Calculated properties

Cs₂SiAs₂ (space group Ibam)
functional: HSE06
calculated band gap: 1.78 eV

Ho2Cu2Zn (space group P4/mbm)
functional: r²SCAN
heat of formation: -0.29 eV per atom

MgCdTeS (space group P3m1)
functional: HSE06
atomic volume: 28.9 Å3/atom

Hf₂S (space group P6₃/mmc), non-spin-polarized
functional: r²SCAN
atomic volume: 19.4 Å3/atom

ordered Mg₀.₂Zn₀.₈Se (space group P3m1), (10-11) surface plane
functional: r²SCAN
surface energy σ: 0.49 J m⁻²

Mg₂GeSe₄ (space group Pnma)
functional: derived from HSE06, and from the study of doping limits (r2SCAN+rVV10, against HSE06's band edges)
energy difference between the n-type and p-type doping limits: 1.94 eV

SrPd₃Al₂ (space group P6/mmm)
functional: r2SCAN with the RPA's correction
mean formation energy of a set of vacancies (RPA-corrected): 1.47 eV

NaCl-type SnTe, (1 0 0) surface plane
functional: r²SCAN
ionization potential (IP): 4.17 eV

BaCa₇Sn₁₆O₄₀ (space group Cm), non-spin-polarized
functional: HSE06
ρ: 5.39 g/cm³

InSi₂Sb (space group I-42d)
functional: r2SCAN+rVV10
ρ: 4.48 g/cm³
cohesive energy: 3.55 eV per atom

pyrite-type PtP2 (space group Pa-3)
functional: HSE06
calculated band gap: 1.74 eV

MgIr2 (space group P63/mmc), (0001) surface
functional: RPA, on RPBE's structures
adsorption energy of CO in the random phase approximation: -2.05 eV

SiSe (space group Cmc2₁)
functional: optB86b-vdW
atomic volume: 24.3 Å3/atom

IrSi₂₉N₄₀ (space group P1), (0 1 1) surface plane
functional: r²SCAN
remark: may be polar
surface energy σ: 2.52 J m⁻²

wolframite-type ScNbO₄
functional: G0W0 with the Bethe-Salpeter equation (from r2SCAN)
calculated optical gap E_opt from G_0W_0 plus the Bethe-Salpeter equation: 4.68 eV
lowest direct excitonic transition energy from G₀W₀ and the Bethe–Salpeter equation: 4.72 eV
calculated electron–hole binding energy counted in the optical gap E_opt: 0.80 eV
experimental value: band gap 4.8 eV (monoclinic wolframite-type, powder, UV-vis diffuse reflectance)

Ba2CuO3 (space group Immm)
functional: r2SCAN+rVV10
surface energy of the most stable facet and termination: 0.61 J m⁻²

ZnBe₃Te₄ (space group P-43m)
functional: HSE06
calculated minimum direct energy gap: 2.70 eV
calculated band gap with SOC: 2.38 eV

Ag₈Cd₁₅Al₈ReO₃₂ (space group P1)
functional: HSE06
calculated band gap: 0.21 eV

HgCd4Te5 (space group I-4)
functional: HSE06
calculated band gap: 1.24 eV
experimental value: HgCd4Te5 (alloy, F-43m): band gap 1.05 eV (300 K, optical transmission)

RhSnS (space group P2₁/c), (0 0 1) surface plane
functional: r²SCAN
workfunction: 4.78 eV

BaAs₂P (space group C2/m)
functional: DD-r2SCANH with spin-orbit coupling
calculated band gap: 1.06 eV

Y₂Ir₃Si₅ (space group Ibam)
functional: LDA
rigidity modulus: 71 GPa
elastic modulus: 189 GPa

SrCaYBiO6 (space group P-1)
functional: r²SCAN
heat of formation: -2.67 eV per atom

NiPt₂Te₂ (space group Ibam), (0 1 0) surface plane, non-spin-polarized
functional: r2SCAN+rVV10
workfunction: 4.58 eV

Sr2GaRuO6 (space group C2/m), (11-2) surface
functional: r²SCAN
surface energy σ: 1.31 J m⁻²

Sr3Cu20Sb11 (space group F-43m)
functional: r²SCAN
magnetization M: 0.00 μ_B/atom

CaMn2F6 (space group P-31m), (2-1-12) surface
functional: r²SCAN
surface energy σ: 0.56 J m⁻²

Co3GaSnS2 (space group R-3m)
functional: HSE06
calculated band gap: 0.42 eV

PdAu (space group R-3m)
functional: r²SCAN
bulk modulus K: 170 GPa

La₃Au₃Sb₄ (space group I-43d)
functional: r²SCAN
minimum anti-site pair energy: 3.69 eV

ordered Sb₂Te₁.₅S₁.₅ (space group Cm)
functional: r2SCAN+rVV10
heat of formation: -0.20 eV per atom

Li₄Ge₂O₅ (space group Cm), non-spin-polarized
functional: HSE06
heat of formation: -1.86 eV per atom